Computed values

Crystal	Space group	System	Theory	Remark	Volume [Å³ per atom]	experimental value
MnPt₇	I4/mmm, #139	-	MACE-MPA-0 (machine-learned potential)	-	15.5	-
Ag₂HgGeTeSSe₂	P1, #1	-	SG4	-	25.8	-
BaCrF₆	R3̄m, #166	-	r2SCAN	-	13.9	volume = 13.83 Å³/atom (diffraction)
InAlN₂	Pmn2₁, #31	-	PET-OMAD-S (machine-learned potential)	-	12.7	-
high-pressure clinoenstatite (MgSiO₃)	-	-	HSE06	-	10.2	MgSiO3 (Pbca): volume = 10.42 Å³/atom (diffraction)
Al3AsSb2	P3m1	-	PBEsol	-	27.1	-
BiAlO₃	R3̄c, #167	-	SevenNet-0 (machine-learned potential)	-	11.0	-
InGa₂N₂As	Imm2, #44	+1.5% biaxial strain parallel to (001)	MACE-MPA-0 (machine-learned potential)	doubtful: it relaxed to a cell whose proportions differ from the given one's by over 8%	16.5	-
anatase-type SnO₂	-	-	PBEsol	-	13.8	SnO2 (P42/mnm): volume = 11.97 Å³/atom (diffraction)
Ti₂N₂O	C2/m, #12	-	r2SCAN	-	10.9	-
CaLaIrIn	Amm2, #38	-	BLYP	-	28.4	-
Zr3C2N	P-3m1	-	r2SCAN+SOC	-	12.8	-
CsZn₂BO₃Cl₂	R32, #155	-0.5% biaxial strain parallel to (0001)	HSE06	-	23.3	-
KScS₂	P3̄m1, #164	-	rMS-RPBEl	-	24.4	KScS2 (R-3m): volume = 22.76 Å³/atom (292 K, diffraction)
V₃Mn₆Zn₂Cd	Cmmm, #65	-	SevenNet-0 (machine-learned potential)	doubtful: it relaxed to a cell whose proportions differ from the given one's by over 8%	13.3	-
K₄ZnSb₂	R3̄m, #166	-2% biaxial strain parallel to (101̄0)	r2SCAN+D4	-	41.1	-